Simulation summary

crystal; space group; functional; remark; result; measured
NbN; I4_1md; r2SCAN meta-GGA; -; atomic volume 10.9 Å³/atom; NbN (Fm-3m): volume = 10.52 Å³/atom (diffraction)
film of Ba2ZnO3 (001) on BaCu2O2 (101); -; r2SCAN+rVV10 with HSE06 band edges; -; "hole barrier from the film into the substrate -0.988 eV; electron barrier from the substrate into the film 0.897 eV"; -
BAs (110)/Ba interface; -; r2SCAN with HSE06 band edges; "this method failed a lab check: a barrier's change between two contacts on one III–V crystal; this method failed a lab check: a barrier's change between two nitrides or other such compounds on Si or Ge"; "n-SBH 1.42 eV; p-SBH 0.342 eV"; -
film of MgO (100) on NaMgAs (001); -; r2SCAN+rVV10 with HSE06 band edges; -; "hole barrier from the film into the substrate -2.97 eV; electron barrier from the substrate into the film 1.97 eV"; -
ZnSe (100) with a CaS (100) overlayer; -; r2SCAN+rVV10; -; "interfacial work of separation 0.808 J m-2; closest atomic contact across the interface 2.38 Å; interfacial dipole energy -1.22 eV"; -
Y3MgNi2Rh3; I4mm; r2SCAN meta-GGA; -; "density ρ 7.32 g/cc; ΔE vs. competing phases 185 meV atom⁻¹; cohesive energy per atom 4.89 eV/atom; density of states at the Fermi level 0.54 per eV per atom"; -
HfTi3O; Pm-3m; DFT (PBEsol); -; magnetic moment per atom 0.00 μB/atom; -
SrO (100) contacted by YGe (001), coincidence cell 2; -; r2SCAN+rVV10 with HSE06 band edges; this method failed a lab check: a barrier's change between two metals on one substrate; "n-SBH 1.00 eV; p-SBH 3.77 eV"; -
film of PbI2 (0001) [4H polytype] on MnPS3 (001); -; r2SCAN+rVV10 with HSE06 band edges; -; "hole barrier from the film into the substrate 0.222 eV; electron barrier from the substrate into the film -0.567 eV"; -
In0.5625Al0.4375As/In0.9375Al0.0625As on InP(001); -; HSE06 with spin–orbit coupling; -; "electron barrier from the first layer into the second layer -0.522 eV; hole barrier from the first layer into the second layer -0.306 eV; calculated band gap Eg of the first layer 1.29 eV; calculated band gap Eg of the second layer 0.465 eV"; -
film of cubic CdS (110) on MgB7 (010); -; r2SCAN+rVV10 with HSE06 band edges; -; "hole barrier from the film into the substrate -1.43 eV; electron barrier from the substrate into the film -1.47 eV"; -
Pm-3m KMgF3(110) on P63/m Si3N4(10-10); -; r2SCAN+rVV10; -; "interfacial work of separation 1.05 J m-2; closest atomic contact across the interface 1.68 Å; interfacial dipole energy -0.930 eV"; -
Im-3m Mo(110) on P-1 CaGe2O5(010); -; r2SCAN+rVV10; this method failed a lab check: work of separation; interfacial work of separation 2.22 J m-2; -
ErPt2 Laves phase(111); -; r2SCAN meta-GGA; -; surface formation energy 1.67 J m-2; -
InZrTe; P4/nmm; r2SCAN meta-GGA; -; "density ρ 7.59 g/cc; ΔE vs. competing phases 55 meV atom⁻¹; cohesive energy per atom 4.15 eV/atom; density of states at the Fermi level 0.50 per eV per atom"; -
AlxGa1−xN (x = 0.25)–AlxGa1−xN (x = 0.8125) heterointerface, coherently strained to (10−10)-oriented Al0.625Ga0.375N; -; HSE06 with spin–orbit coupling; -; "electron barrier from the first layer into the second layer 0.634 eV; calculated band gap Eg of the first layer 3.89 eV; calculated band gap Eg of the second layer 5.03 eV"; -